Crystal & Space group & Case & Method & Remark & Result & measured \\
\hline
LaSc2BiO6 & Pmm2 & - & MACE-MPA-0 (machine-learned potential) & - & mean atomic volume 15.7 Å3/atom & - \\
ordered W0.5Mo0.5S2 & P-3m1 & Bi_{Mo}, on 1 of 8 sublattice sites & HSE06 & doubtful: the step to a band edge, which was taken from another method's bands, may not hold here & calculated energy of the lowest unoccupied state relative to the highest occupied state 0.000 eV & - \\
TiSi & - & (010)-cut slab, ~7 Å thick & PBEsol & - & WF 4.03 eV & - \\
ordered MgS0.8Te0.2 & R-3m & neutral V_{Mg} (site 3 of 3), relative to the pure elements, supercell of 30 atoms & PBEsol & - & formation enthalpy 3.03 eV & - \\
scheelite-type PbWO4 & I41/a & (001) surface, 11.9 Å film & rev-vdW-DF2 & - & calculated minimum direct band gap 3.090 eV & bulk PbWO4 (scheelite, I41/a): band gap 3.9 eV \\
ordered GaTe0.25Se0.75 & P3m1 & Zn_{Ga} (site 2 of 4), on 1 of 16 sublattice sites & PBE+D3(BJ) & - & calculated max. energy gap near E_F 0.262 eV; calculated energy of the lowest unoccupied state relative to the highest occupied state 0.000 eV & - \\
ordered In0.125Ga0.375Al0.5P0.75As0.25 & Cm & - & GFN1-xTB (tight binding) & - & mean atomic volume 22.4 Å3/atom & - \\
ordered Ge0.75Sn0.25 & P-4m2 & neutral Sn_{i}, 32-atom supercell, Ge-rich conditions & optB88-vdW & doubtful: it includes the strain energy of another functional's geometry & formation enthalpy 3.32 eV & - \\
zinc-blende HgSe & F-43m & - & PET-MAD-S 1.6+D3(BJ) (machine-learned potential) & - & mean atomic volume 29.3 Å3/atom & volume 28.15 Å³/atom (diffraction) \\
Ga2AlIn3P3As3 & P31m & (10-10) surface plane, thickness t = 6.2 Å & PBE+D3(BJ) & - & E_vac − E_CBM 4.31 eV & - \\
Si3C2Ge & C2221 & (110) surface, 13.6 Å film & PBE & - & E_vac − E_CBM 4.16 eV & - \\
rutile GeO2 & - & (100) surface plane, thickness t = 6.6 Å & PBE & - & E_vac − E_CBM 6.34 eV & - \\
Au4In7Bi & Amm2 & Sn substituting for In (site 5 of 5), 14.3% Sn & PBE & - & density of states N(E) averaged over approximately E_F ± 0.4 eV 0.353 states/eV per atom & - \\
GeAs3 & Im-3m & - & PBE & doubtful & density of states N(E) averaged over approximately E_F ± 0.4 eV 0.393 states/eV per atom & - \\
alpha-MgH2 & - & (100) surface plane, thickness t = 15.6 Å & r2SCAN+D3(BJ)-ATM & - & specific surface energy 0.75 J/m² & - \\
YLaO3 & P21/m & (010) surface plane, thickness t = 3.8 Å & PBEsol & - & ionization potential 4.67 eV & - \\
ordered GaSb0.25As0.75 & P3m1 & neutral V_{Ga} (site 4 of 4), 32-atom supercell & RPBE+D3 & doubtful & total spin magnetic moment of the cell 0.000 μ_B; maximum local spin moment 0.000 μ_B & - \\
TaZrHfSe6 & - & Sb_{Se} (next to 2 Ta and 1 Zr) in a sheet, on 1 of 18 sublattice sites & r2SCAN & doubtful: it includes the strain energy of another functional's geometry & substitution energy 1.99 eV & - \\
SnSi2Ge3 & P3m1 & Al_{Sn}, on 1 of 4 sublattice sites & PBEsol & - & density of states N(E) averaged over approximately E_F ± 0.4 eV 0.115 states/eV per atom & - \\
Na2Au & I4/mcm & (100) surface, 14.8 Å film & PBE & - & mean distance to the closest neighbouring atom 2.960 angstrom; distance between the top and bottom atomic planes of the slab 13.90 angstrom; shortest interatomic contact 2.842 angstrom & - \\
GaTlSeTe & P63mc & 2D slab, layer number N = 1 & PBE+D3+SOC & doubtful & E_vac − E_CBM 4.51 eV & - \\
ordered HgTe0.25S0.75 & P-43m & neutral V_{Hg}, relative to the pure elements, supercell of 32 atoms & LDA & doubtful: it includes the strain energy of another functional's geometry & formation enthalpy 1.99 eV & - \\
ZnSnSe2 & R3m & - & PBE+D3(BJ) & - & calculated band-gap energy 0.45 eV & - \\
roquesite (InCuS2) & - & Co_{Cu}, on 1 of 8 sublattice sites & PBEsol & - & length of lattice vector a 5.497 angstrom; lattice constant c 10.98 angstrom; ⟨d_NN⟩ (dopant site, 4-fold coordination) 2.208 angstrom; atomic volume change ΔΩ/Ω_0 -0.137 % & - \\
ordered Mg0.6Zn0.4O & C2/m & (100) surface plane, thickness t = 8.7 Å & SevenNet-0 (machine-learned potential) & - & specific surface energy 2.30 J/m² & - \\
AlGa3Sb4 & P-43m & - & r2SCAN & - & mean atomic volume 28.9 Å3/atom & - \\
SiC & P63/mmc & - & r2SCAN+D3(BJ) & doubtful: it includes the strain energy of another functional's geometry & formation energy from the elements 0.49 eV/atom & SiC (phase not stated): formation enthalpy -65.3 kJ/mol, or -0.338 eV/atom (298 K, marked uncertain) \\
Ru & Fm-3m & (110) surface plane, thickness t = 8.0 Å & PET-MAD-S 1.6 (machine-learned potential) & - & specific surface energy 2.96 J/m² & - \\
stishovite (SiO2) & P42/mnm & neutral V_{O}, biaxially strained by +1.2% in the (001) plane, supercell of 24 atoms, silicon-rich & vdW-DF & doubtful: it includes the strain energy of another functional's geometry & formation enthalpy 2.38 eV & - \\
ordered Al0.375Ga0.625Te0.25Se0.25S0.5 & - & 2D slab & PBE0+D3(BJ)-ATM & - & calculated band-gap energy 3.21 eV & - \\
HgCd2S2Se & P3m1 & neutral H_{i}, relative to the pure elements, supercell of 24 atoms & PBE & - & formation enthalpy 0.82 eV & - \\
Ti3Al & P63/mmc & neutral Ti vacancy, 24-atom cell, Al-rich & PBEsol & - & formation enthalpy 2.06 eV & - \\